When m-ZrO2 (uniaxial ε_[010] = +2%, ε⊥ = 0) is calculated with HSE06@PBE, the calculated band-gap energy is 5.55 eV. Experimentally, unstrained ZrO2 (P21/c) has a band gap of 5.5 eV.
We ran PET-OMat-S (machine-learned potential) on hexagonal W5Mo2N7 (P-6m2) (ε_[0001] = -2%, uniaxial) and found that its volume is 10.3 Å³/atom.
When monoclinic NiP2 (C2/c) is calculated with DFT (PBEsol), the calculated band-gap energy is 0.24 eV. Measurements on it find a band gap of 0.73 eV (optical absorption edge at room temperature).
When TaSi7C8 (R3m) (+2.4% uniaxial strain along [0001]) is calculated with GFN1-xTB (tight binding) (remark: doubtful: the average over energy may be far from the value at the Fermi level itself, and can even change the other way), the DOS within ~0.4 eV of EF is 0.159 states/eV per atom.
When CaF2-type NiSi2 (ε_[110] = -1.5%, uniaxial) is calculated with DFT (PBE), the volume is 13.4 Å³/atom. Measurements on unstrained NiSi2 (Fm-3m) find a volume of 13.17 Å³/atom (diffraction).
We ran DFT-LDA on alpha-GaPO4 (P3_121) (P = 16 GPa) and found that its lowest zone-center optical phonon frequency (negative if imaginary) is 52.15 cm^-1, its average electronic part of the relative permittivity is 3.210, its n_avg (long-wavelength limit, mean over directions) is 1.792 and its optical anisotropy Δn (ne − no) is 0.017. As measured, GaPO4 (P3121) at ambient pressure has an electronic permittivity of 2.57 (optical). As measured, GaPO4 (quartz type, P3121) at ambient pressure has a refractive index of 1.603 (at 589 nm).
We ran DFT (PBE) on rhombohedral CrNi3 (R-3m) (-2.4% biaxial strain parallel to (0001)) and found that its volume is 10.6 Å³/atom.
We ran DFT (PBE) on cubic Ba8FeRh4 (Pm-3m) and found that its highest spin moment of any atom is 2.820 Bohr magnetons.